Computed values

| formula | space group | case | theory | remark | result | experiment |
|---|---|---|---|---|---|---|
| NaLiH4N2 | Fdd2, no. 43 | (010) face, film thickness 10.5 Å | PBEsol | - | surface formation energy 0.22 J/m^2 | - |
| zircon-type ScAsO4 | I41/amd | - | PBEsol | - | volume per atom 11.5 Å3/atom | - |
| PtAl | P4/mmm, no. 123 | - | revPBE | - | calculated Eg 0.00 eV | PtAl (cubic chiral B20 (FeSi type), P213): band gap = 0 eV (metallic, no gap) |
| W2Mo2Te5Se3 | - | two-dimensional structure | PBE | - | calculated Eg 1.27 eV | - |
| Ni4As3Bi | Imm2, no. 44 | (100) face, film thickness 5.5 Å | r²SCAN | - | electronic DOS in a window of about ±0.2 eV centered on the Fermi energy 0.435 states/eV per atom | - |
| sphene (calcium titanium silicate) | C2/c, no. 15 | neutral vacant calcium site, periodic cell with 32 atoms | PBE | - | calculated largest energy gap near the Fermi level 2.780 eV; calculated electronic gap between occupied and empty levels 0.239 eV | - |
| PtPdSi2 | Pmc21 | (010) surface, 6.0 Å film | PBEsol | - | surface formation energy 2.20 J/m^2 | - |
| Hf2W2C3 | R-3m, no. 166 | nitrogen-on-carbon substitution (next to 3 Hf and 3 W), on 1 of 12 sublattice sites | PBE | - | electronic DOS in a window of about ±0.4 eV centered on the Fermi energy 0.440 states/eV per atom | - |
| FeB-type titanium monosilicide | - | (010) face, film thickness 7.2 Å | PBE | - | electron work function 3.94 eV | - |
| In2Al2P3As | P1 | neutral Al vacancy (next to 4 P), under +0.5% of biaxial strain in the (001) plane (on the ordered crystal's own axes), 32-atom cell, from the pure elements | MACE-MPA-0 (machine-learned potential) | - | formation enthalpy 3.71 eV | - |
| rhombohedral boron nitride | - | two-dimensional structure, 2-layer | HSE06 | doubtful | electron affinity 0.97 eV | BN (cubic, F-43m): electron affinity = -0.3 eV |
| HfZrSiGeO8 | I-4m2, no. 119 | - | PBEsol | - | volume per atom 11.3 Å3/atom | - |
| Hf3CN2 | Immm, no. 71 | - | PBEsol | - | electronic DOS in a window of about ±0.4 eV centered on the Fermi energy 0.248 states/eV per atom; highest phonon frequency at q = 0 for the cell used in the calculation 621.6 cm-1; polarization-averaged intraband plasma energy 7.334 eV; direction-averaged ρλ 8.999 10⁻¹⁶ Ω m²; mixing enthalpy with respect to Fm-3m HfN and Fm-3m HfC -53.87 meV per atom | - |
| GaAl2N3 | Cm, no. 8 | zinc-on-gallium substitution (site 2 of 2), on 1 of 6 sublattice sites | HSEsol | doubtful | net magnetic moment of the simulation cell (spin only) 1 Bohr magnetons; maximum local spin moment 0.180 Bohr magnetons | - |
| cadmium telluride | - | (110) face, film thickness 7.0 Å | PBE+D3(BJ) | doubtful: it includes the strain energy of another functional's geometry | surface formation energy 0.38 J/m^2 | - |
| CaCuP | P63/mmc, no. 194 | magnesium-on-copper substitution, on 1 of 8 sublattice sites | optB88-vdW | doubtful | electronic DOS in a window of about ±0.4 eV centered on the Fermi energy 0.224 states/eV per atom | - |
| InGa2Al2N5 | Cm | neutral N vacancy (next to 3 Ga and 1 In), 30-atom cell | mBJ | doubtful | net magnetic moment of the simulation cell (spin only) 0.938 Bohr magnetons | - |
| NaAgClBr | R3m | (11-20) surface, 8.3 Å film | HSE06 | - | electron affinity 2.90 eV | - |
| W4SeS7 | - | neutral vacant sulfur site (site 2 of 3) in a sheet, periodic cell with 36 atoms | PBEsol | doubtful | electron affinity 4.42 eV | - |
| Hf2CoCuGe2 | R3m, no. 160 | - | PBE | doubtful | hole effective mass mh* harmonically averaged over directions 1.018 m0 | - |
| CdZnS2 | R3m, no. 160 | (11-20) face, film thickness 3.9 Å | HSE06 | - | calculated Eg 3.60 eV | - |
| Re3Ni | P63/mmc, no. 194 | (0001) face, film thickness 4.4 Å | PBE | - | calculated Eg 0.00 eV | - |
| TaNb3C4 | P-6m2, no. 187 | neutral vacant tantalum site, 32-atom supercell, referenced to the pure elements | PET-OMat-S (machine-learned potential) | - | formation enthalpy 4.17 eV | - |
| orthorhombic zinc monoantimonide | Pbca, no. 61 | germanium-on-antimony substitution, on 1 of 16 sublattice sites | r²SCAN | - | energy of substitution 0.79 eV | - |